La3Mn2N5 in Immm, (010) surface, 5.6 Å film
functional: PBEsol
remark: not the ground state
WF: 3.18 eV

Sr<sub>2</sub>Ag<sub>3</sub>In<sub>6</sub> intermetallic in #157, neutral vacancy on the indium sublattice (V<sub>In</sub>) (10-fold site), 33-atom supercell, elemental reference states
functional: MACE-MPA-0 (machine-learned potential)
E<sub>form</sub>: 0.82 eV

Ba<sub>5</sub>Ga intermetallic in #123
functional: GAM
remark: doubtful: it includes the strain energy of another functional's geometry
E<sub>f</sub>: -0.02 eV/atom

ordered In<sub>0.25</sub>Ga<sub>0.75</sub>Se<sub>0.75</sub>S<sub>0.25</sub> in #6
functional: rVV10
m<sub>e</sub>*: 0.07 m_0

Ta2WTiC4, (100) film, about 9 Å thick
functional: HSE06
WF: 3.62 eV

Cu2HgSnSSe3 in Cm, In substituting for Sn, 1 in 4
functional: BEEF-vdW
remark: doubtful: it includes the strain energy of another functional's geometry
energy of substitution: -0.22 eV

hexagonal perovskite CsVCl<sub>3</sub>, (11-20) slab, film thickness 7.2 Å
functional: r²SCAN+rVV10
remark: not the ground state; doubtful: it includes the strain energy of another functional's geometry
surface energy σ: 0.25 J m⁻²

zirconium platinum silicide Zr<sub>2</sub>PtSi<sub>2</sub> in #71
functional: PBEsol
lowest zone-centre optic mode frequency (negative when imaginary): 117.1 cm⁻¹

hafnium titanium vanadium nitride HfTi<sub>2</sub>V<sub>2</sub>N<sub>5</sub> in #139, (110) slab, film thickness 8.5 Å
functional: HISS
DOS near E<sub>F</sub> (about ±0.2 eV): 0.255 states/eV per atom

Y2GaSnGe in Cm
functional: LDA
V/N: 22.3 Å³ per atom

magnesium lanthanum antimonide Mg<sub>8</sub>LaSb<sub>6</sub> in #148, bismuth atom occupying an antimony lattice site (Bi<sub>Sb</sub>), 1 in every 12 substituted
functional: optB86b-vdW
remark: doubtful: it includes the strain energy of another functional's geometry
energy of substitution: 0.43 eV

zirconium telluride ZrTe<sub>5</sub> in #63, chlorine atom occupying a tellurium lattice site (Cl<sub>Te</sub>) (next to 4 Te and 2 Zr), 1 in every 30 substituted
functional: r²SCAN+D3(BJ)
unit-cell edge length a: 3.975 Å
unit-cell parameter b: 14.67 Å
unit-cell edge length c: 13.84 Å
mean dopant-site bond length (CN = 6): 3.131 Å
volume change per atom: -0.422 %

barium copper arsenide BaCuAs in #198, (001) slab, film thickness 9.9 Å
functional: PET-OMAD-S+D3(BJ) (machine-learned potential)
surface energy σ: 1.01 J m⁻²

gallium aluminum nitride GaAl<sub>2</sub>N<sub>3</sub> in #9
functional: HLE16
absorption edge at α = 10 μm⁻¹: 5.031 eV
R(589 nm): 12.80 %
n(589 nm): 2.114
extinction coefficient at 589 nm: 0.000
n(193 nm): 2.841
extinction coefficient at 193 nm: 0.503
lab value: GaAl2N3 (alloy, P63mc): refractive index = 2.211 (film, along c, prism coupling at 632.8 nm)

Ta<sub>2</sub>IrAl<sub>3</sub> intermetallic in #194
functional: r²SCAN
V/N: 15.3 Å³ per atom

Ge5Si5C2 in P1, neutral C vacancy (next to 1 Ge and 3 Si), 24-atom cell, from the pure elements
functional: PET-MAD-S 1.6 (machine-learned potential)
remark: doubtful: a label or description may not fit the structure that was computed
E<sub>form</sub>: -0.33 eV

indium gallium phosphide In<sub>5</sub>GaP<sub>6</sub> in #5, neutral vacancy on the phosphorus sublattice (V<sub>P</sub>) (site 1 of 3), 36-atom supercell, elemental reference states
functional: r²SCAN+D3(BJ)-ATM
E<sub>form</sub>: 2.85 eV

VMo<sub>7</sub> intermetallic in #166, niobium atom occupying a vanadium lattice site (Nb<sub>V</sub>), 1 in every 4 substituted
functional: optPBE-vdW
remark: doubtful: it includes the strain energy of another functional's geometry
energy of substitution: 0.08 eV

titanium vanadium oxide TiVO<sub>4</sub> in #44, (010) slab, film thickness 7.5 Å
functional: HSEsol
magnetization M: 0.17 μB/atom

scandium telluride ScTe<sub>3</sub>, 2D sheet
functional: PBEsol
remark: doubtful
WF: 4.54 eV

BaMgAu in P-62m
functional: PBEsol
B<sub>0</sub>: 38 GPa

ordered Ga<sub>0.75</sub>Al<sub>0.25</sub>Se<sub>0.75</sub>S<sub>0.25</sub> in #156, tellurium atom occupying a selenium lattice site (Te<sub>Se</sub>) (site 6 of 6), 1 in every 18 substituted
functional: DD-RSH-CAM
computed widest DOS gap near the Fermi level E<sub>F</sub>: 2.159 eV
computed HOMO-LUMO gap: 2.159 eV

Ru5GeSi4 in P4/mmm, (110) surface, 4.1 Å film
functional: AM05
WF: 4.66 eV

V<sub>5</sub>Ir intermetallic in #65, (100) slab, film thickness 8.5 Å
functional: LDA
remark: doubtful: it includes the strain energy of another functional's geometry
surface energy σ: 3.30 J m⁻²